- RbY3Te5 [P21/m], no spin: r²SCAN+rVV10 mass density 4.87 g/cm^3, cohesive energy Ec 4.57 eV/atom
- Li3EuMoN4 [P-43m]: r²SCAN average volume per atom 13.7 Å3/atom
- cuprous bromide [No. 205]: r²SCAN+D4 formation energy from the elements -0.27 eV/atom [measured: CuBr (sphalerite, F-43m): formation enthalpy = -104.6 kJ/mol]
- AuClCsI₂ [No. 139]: r²SCAN formation energy from the elements -0.98 eV/atom
- CaNbN₂ (calcium niobium nitride) [No. 166]: derived from the RPA on formation and cohesion (on PBEsol's orbitals) RPA formation energy per N atom -2.38 eV
- CsGeBr2Cl [Pmn21]: HSE calculated direct band gap 1.80 eV
- NaSnC3 [P-3m1]: r²SCAN+rVV10 mass density 3.50 g/cm^3, energy above the convex hull of competing phases 36 meV per atom, cohesive energy Ec 5.62 eV/atom, Fermi-level density of states 0.14 per eV per atom
- GdCoSi₂ (gadolinium cobalt silicide) [No. 63]: r²SCAN magnetic moment per atom 0.00 μ_B/atom
- oxyvanite (trivanadium pentoxide): r²SCAN maximum on-site magnetic moment 1.42 Bohr magnetons, saturation magnetisation μ_0M_s 0.72 T, abs((N_↑ − N_↓)/(N_↑ + N_↓)) at EF 100 %, lowest energy among non-FM spin configurations, referenced to FM 43 meV per magnetic atom [measured: V3O5 (P2/c): ordered moment = 1.05 μB (for V, 1.5 K, neutron powder diffraction)]
- barium platinate [No. 221]: vdW-DF3-opt2 average volume per atom 13.6 Å3/atom
- Ba2BiInTe5 [Cmc21]: r²SCAN+rVV10 bulk modulus 33 GPa
- caesium germanium bromide [No. 19]: r²SCAN+rVV10 formation energy from the elements -1.22 eV/atom
- lithium hexafluoroferrate(III) [No. 14]: r²SCAN+U (remark: the magnetic order is undecided) maximum on-site magnetic moment 4.09 Bohr magnetons, saturation magnetisation μ_0M_s 0.59 T, lowest energy among non-FM spin configurations, referenced to FM 0.0 meV per magnetic atom
- Sr₂BeH₆ (strontium beryllium hydride) [No. 225]: r²SCANh magnetic moment per atom 0.00 μ_B/atom
- Fe-Co compound Fe₄Co₃ [No. 191]: a learned potential, on a structure that the potential relaxed and DFT didn't volume after relaxation with a machine-learning interatomic potential instead of DFT 11.72 Å3/atom, E_f (MLIP energy and geometry, not DFT-relaxed) 0.052 eV/atom, machine-learned force field energy above the hull of competing phases (MLFF-optimised geometry, not optimised by DFT) 153 meV per atom
- B₂BeN₂ [No. 194]: r²SCAN formation energy from the elements -0.64 eV/atom